Computed values

crystal  space group  system  theory  remark  magnetization M [μ_B/atom]  observed
Fe2Co2PtNi  P-3m1  (10-10) surface, 3.5 Å film  WC  -  1.8  -
orthorhombic GdSeO3Cl(010) surface  Pnma, orthorhombic  10.5-Å-thick slab  hybrid DFT (HSE06)  -  1.2  -
cubic FeCo2Si  Fm-3m, cubic  -  DFT-PBEsol  -  1.3  saturation moment per atom 1.492 μB (L2_1 Heusler, 5 K, SQUID magnetometry)
orthorhombic RuIrCo3  Imm2, orthorhombic  -  DFT-PBEsol  -  0.4  -
orthorhombic HfTiZr2Co2Si4  C222, orthorhombic  -  DFT (LDA)  -  0.2  -
lacunar spinel V4GeSe8(001) surface  -  15.1-Å-thick slab  DFT-PBEsol  -  0.3  -
tetragonal La2Co2GeSi  P4mm, tetragonal  -  DFT (LDA)  -  0.1  -
monoclinic HfZrVS6  Cm, monoclinic  ultrathin sheet, 1L nanosheet  HSE06+D3(BJ)  -  0.1  -
orthorhombic MnPd4Cu2Ni2  Imm2, orthorhombic  -  hybrid DFT (HSE06)  -  0.7  -
Zr3TiVN5  Imm2  -  DFT-PBEsol  not the ground state  0.1  -
ScMoC2  -  (11-20) film, about 8 Å thick (on the ordered crystal's own axes), with Lu for the outermost Sc  DFT (r2SCAN)  -  0.1  -
orthorhombic NiMoO4  Cmcm, orthorhombic  -  HISS  -  0.3  -
FePtPdNi  R3m  (11-20) surface, 6.7 Å film  DFT (r2SCAN)  -  1.2  -
orthorhombic FeNi5(010) surface  Cmmm, orthorhombic  5.2-Å-thick slab  DFT (r2SCAN)  -  1.2  -
Rh4CoNi5  C2/m  -  hybrid DFT (HSE06)  -  1.1  -
rhombohedral Pu2ZnGa3  R-3m, rhombohedral  -  DFT (LDA)  -  1.8  -